DFT results

PBEsol run on Co3Ir (P-6m2), +1% biaxial strain in the (0001) plane finished: volume = 11.8 Å³ per atom
PBE run on Ni3InSn (Pnma) finished: lattice constant a = 7.114 Å, lattice constant b = 5.250 Å, lattice constant c = 8.192 Å
WC run on NiCoTe2 (P-3m1), +2% uniaxial strain along [0001] finished: density of states within about 0.2 eV of the Fermi level = 0.807 states/eV per atom, mean Fermi velocity = 3.265 10⁵ m/s
PET-MAD-S 1.6+D3(BJ) (machine-learned potential) run on Cd3S2Se (P3m1), -2% biaxial strain in the (0001) plane finished: energy relative to the unstrained cell = 5.840 meV/atom, mean in-plane stress, positive in tension = -1.812 GPa
EAM (force field) run on Fe3PtPdNi (Pmm2) (remark: without LO-TO splitting) finished: highest zone-center phonon = 262 cm⁻¹
r²SCANh run on AlGaN2 (Cm) finished: computed band gap = 3.96 eV
PBE run on SnSbCl (P3m1) finished: volume = 32.1 Å³ per atom
r2SCAN run on LuInSi2O7 (C2) finished: mean distance from the In site to its 6 nearest neighbours = 2.177 Å
r2SCAN run on ZrHf2SiO8 (Cmmm), on the lattice of Hf2ZrTiO8 finished: computed band gap = 3.01 eV
SevenNet-l3i5 (machine-learned potential) run on LuGe2 (Cmmm), +2% biaxial strain in the (100) plane (remark: doubtful: it relaxed to a cell whose proportions differ from the given one's by over 8%) finished: volume = 20.7 Å³ per atom
PBEsol run on KF (Fm-3m) finished: computed smallest direct gap = 6.148 eV; vs lab value: band gap 10.7 eV (rocksalt)
PET-OMAD-S (machine-learned potential) run on cubic BaZrO3 (Pm-3m), on the lattice of SrZrO3 (remark: without LO-TO splitting) finished: highest zone-center phonon = 538 cm⁻¹; vs lab value: unstrained BaZrO3 (cubic perovskite, Pm-3m): highest zone-centre phonon 520 cm⁻¹ (ceramic, IR spectroscopy)
PBE run on GeSi3O8 (C2) finished: computed band gap = 4.84 eV
PBEsol run on GaBAsSb (P3m1) finished: lowest optical phonon at the zone centre (negative if imaginary) = 33.08 cm⁻¹
PBE run on AlNb2C MAX phase (P63/mmc), -3% biaxial strain in the (11-20) plane, other dimensions held finished: mean distance to the nearest neighbour = 2.304 Å, shortest distance from Al to its first shell of neighbours = 2.783 Å, longest distance from Al to its first shell of neighbours = 3.116 Å
PW91 run on Fe7Pt (Cmmm) finished: density of states within about 0.2 eV of the Fermi level = 0.927 states/eV per atom, spin polarisation near the Fermi level = 5.07 %, largest spin moment on one atom = 2.650 μB
PET-MAD-S 1.6+D3(BJ) (machine-learned potential) run on spinel CdY2S4 (Fd-3m) finished: volume = 25.1 Å³ per atom
rev-vdW-DF2 run on Sn2Ga2S5 (P-3m1) finished: computed band gap = 0.00 eV; vs lab value: Sn2Ga2S5 (orthorhombic): band gap 2.14 eV
r2SCAN run on MoReO6 (P6/mmm) finished: density of states within about 0.4 eV of the Fermi level = 0.230 states/eV per atom
PET-OMat-S+D3(BJ) (machine-learned potential) run on Cd4TeSe2S (P-42m) finished: formation energy = -0.52 eV per atom
PBEsol run on Zn3Pt3Ge2 (R3m), on the lattice of Pt3Zn3Sn2 finished: density of states within about 0.2 eV of the Fermi level = 0.451 states/eV per atom
LDA run on Na2O (Fm-3m) finished: Poisson's ratio (Hill average) = 0.240, longitudinal speed of sound in a polycrystal = 6.403 km/s, transverse speed of sound in a polycrystal = 3.745 km/s, elastic Debye temperature = 522.1 K
PET-MAD-S 1.6+D3(BJ) (machine-learned potential) run on RuAsP (Pmn21), -0.75% uniaxial strain along [001] finished: energy relative to the unstrained cell = 0.944 meV/atom, uniaxial stress, positive in tension = -2.681 GPa
PBEsol run on ScGe2SbS5, atomically thin sheet (remark: doubtful) finished: ionization energy = 6.52 eV
Stillinger-Weber (force field) run on HgCdSe2 (P3m1), -1% biaxial strain in the (0001) plane finished: energy relative to the unstrained cell = 1.822 meV/atom, mean in-plane stress, positive in tension = -0.980 GPa
BLYP run on Al2MgCGe (P3m1), at 4.5 GPa finished: density of states within about 0.2 eV of the Fermi level = 0.150 states/eV per atom
PET-OMAD-S (machine-learned potential) run on ZnSnN2 (R3m) finished: lowest optical phonon at the zone centre (negative if imaginary) = 88.77 cm⁻¹
PET-OMAD-S (machine-learned potential) run on Ga2In2SeTe3 (Fmm2), +2.4% biaxial strain in the (001) plane finished: lowest optical phonon at the zone centre (negative if imaginary) = -25.37 cm⁻¹
PBEsol run on Sr2ZrTiO6 (Amm2) finished: lattice constant a = 7.941 Å, lattice constant b = 5.729 Å, lattice constant c = 5.792 Å, density = 5.171 g/cm³, mean distance to the nearest neighbour = 2.063 Å
PET-OMAD-S (machine-learned potential) run on Ge3Si3N8 (Imm2), +2.25% uniaxial strain along [100] finished: volume = 9.2 Å³ per atom
PET-OMat-S (machine-learned potential) run on Ru3W2 (R-3m) finished: bulk modulus = 275 GPa
PBE run on Bi2Mg2Ba (P-3m1), +1.5% biaxial strain in the (0001) plane finished: strain normal to the (0001) plane = -0.966 %